Simulation summary

AlBAs2 (P-3m1)
functional: r2SCAN+rVV10
calculated E_gap: 0.0 eV

Cu2AlGaO4 (P-31m)
functional: HSE
remark: doubtful: it includes the strain energy of another functional's geometry
energy per atom referenced to the P-3m1 atomic arrangement: -4.297 meV per atom

SnSi3O8 (Pmm2), +2% uniaxial strain along [001]
functional: HSE
calculated E_g (direct): 4.787 eV

NaTiSSe (Pmm2), +3% biaxial strain in the (001) plane, other dimensions held
functional: DFT-LDA
nearest-neighbor distance averaged over all atoms: 2.463 Å
shortest Na nearest-neighbour distance: 2.744 Å
maximum first-shell Na–neighbour separation r_max: 2.864 Å

HfZr3Se8 (P-43m)
functional: GGA-PBEsol
remark: without LO-TO splitting
top zone-centre optical mode: 229 cm^-1

BiGaS2Te (Imm2)
functional: DFT-LDA
m_e*: 0.79 m0

HfZrS4, sheet, +2% uniaxial strain in its plane, at right angles to a shortest lattice vector
functional: PBE0@PBE
calculated E_gap: 2.9 eV

platinum cobalt nickel boride (PtCo2NiB4) (Pm), -1.5% biaxial strain in the (100) plane
functional: r²SCAN
density of states within about 0.2 eV of the Fermi energy: 0.487 states/eV per atom
energy difference ΔE with respect to the unstrained lattice: 4.588 meV per atom
avg. in-plane stress (+ = tension): -5.748 GPa

CaMgOS (R3m)
functional: MACE-MPA-0 (machine-learned potential)
elastic stiffness constant C11: 53.84 GPa
elastic stiffness constant C12: 140.5 GPa
elastic stiffness constant C13: 49.73 GPa
elastic stiffness constant C33: 159.2 GPa
elastic stiffness constant C44: 30.34 GPa

titanium tantalum silicide (TiTaSi4) (P2_1/m)
functional: GGA-PBE
density of states within about 0.4 eV of the Fermi energy: 0.414 states/eV per atom

InB3N3Sb (Pmm2)
functional: vdW-DF-C09
E_form: -0.2 eV atom⁻¹

InGaS2 (R3m)
functional: DFT-LDA
lowest ω_opt(Γ) (< 0 if imaginary): 57.99 cm^-1

glaserite-type K3NaCr2O8
functional: GGA-PBEsol
remark: without LO-TO splitting
top zone-centre optical mode: 986 cm^-1
experiment: highest zone-centre phonon 943.5 cm⁻¹ (powder, 297 K, infrared absorption)

hafnium tantalum molybdenum carbide (HfTaMoC3) (C2/c), -2% uniaxial strain along [010]
functional: GGA-PBE
maximum first-shell C–neighbour separation r_max: 2.275 Å
avg. transverse strain ε_T: 0.490 %

zinc-blende HgSe (F-43m)
functional: HSEsol
calculated E_gap: 0.0 eV
experiment: band gap 0.0 eV (zero-gap material)

CdHg5Te6 (C2)
functional: DFT-LDA
E_form: -0.2 eV atom⁻¹

PbFCl (P6_3/mmc), -1% uniaxial strain along [0001]
functional: GGA-PBEsol
average volume per atom: 20 Å³ per atom
experiment: unstrained PbFCl (P4/nmm): volume 20.31 Å³/atom (diffraction)

TaNbS3Se (P3m1), -0.8% biaxial strain in the (0001) plane
functional: revTPSS
density of states within about 0.2 eV of the Fermi energy: 0.807 states/eV per atom

rock-salt BaS (Fm-3m)
functional: GGA-PBEsol
remark: without LO-TO splitting
top zone-centre optical mode: 145 cm^-1
experiment: highest zone-centre phonon 150 cm⁻¹ (infrared reflection TO mode)

CsSrI3 (Pm-3m)
functional: TPSS
m_e*: 0.34 m0

1T-stannic selenide, +1.5% uniaxial strain along [11-20]
functional: GW (G0W0 from PBE)
calculated E_gap: 0.6 eV
experiment: unstrained SnSe2 (CdI2 type (C6), P-3m1): band gap 1.0 eV (indirect)

niobium titanium silicide (Nb3Ti2Si3) (P6_3/mcm), on the lattice of Zr3Ti2Si3
functional: r²SCAN
nearest-neighbor distance averaged over all atoms: 2.681 Å
⟨d⟩ from the Nb site to its 15 NNs: 3.134 Å

Co-Cu-Al compound CoCuAl5 (Cm), +2.4% uniaxial strain along [010]
functional: GGA-PBEsol
average volume per atom: 14 Å³ per atom

Hf3TiTe8 (P2/m)
functional: GGA-PBE
density of states within about 0.4 eV of the Fermi energy: 0.328 states/eV per atom

Ba2TiSnO6 (P4/mmm), +0.75% uniaxial strain along [100]
functional: SevenNet-0 (machine-learned potential)
average volume per atom: 14 Å³ per atom

barium niobium oxide (Ba4Nb2O9) (P6_3/m), +2.4% biaxial strain in the (0001) plane
functional: GGA-PBEsol
energy difference ΔE with respect to the unstrained lattice: 8.615 meV per atom
avg. in-plane stress (+ = tension): 3.361 GPa

Sc2InBiO6 (Cm)
functional: SevenNet-0 (machine-learned potential)
compression modulus: 112 GPa

Zr-Ir-Cu compound Zr4IrCu3 (P4/mmm)
functional: RPBE
average volume per atom: 18 Å³ per atom

In3Al3N5P (P3m1), +1.6% biaxial strain in the (0001) plane
functional: r²SCAN
unit-cell edge length a: 3.435 Å
c lattice constant: 16.97 Å
volumetric mass density: 5.040 g/cm3
nearest-neighbor distance averaged over all atoms: 2.014 Å
shortest P nearest-neighbour distance: 2.418 Å
maximum first-shell P–neighbour separation r_max: 2.555 Å

murdochite-type Ni6MnO8 (Fm-3m)
functional: GGA-PBE
remark: not the ground state; without LO-TO splitting
top zone-centre optical mode: 561 cm^-1

Zr2Pt3S2Se8 (P-3m1), +3.6% uniaxial strain along [11-20], other dimensions held
functional: PBE+D3(BJ)
remark: doubtful
density of states within about 0.4 eV of the Fermi energy: 0.191 states/eV per atom

CdSnS2 (I4/mcm)
functional: GGA-PBEsol
average volume per atom: 27 Å³ per atom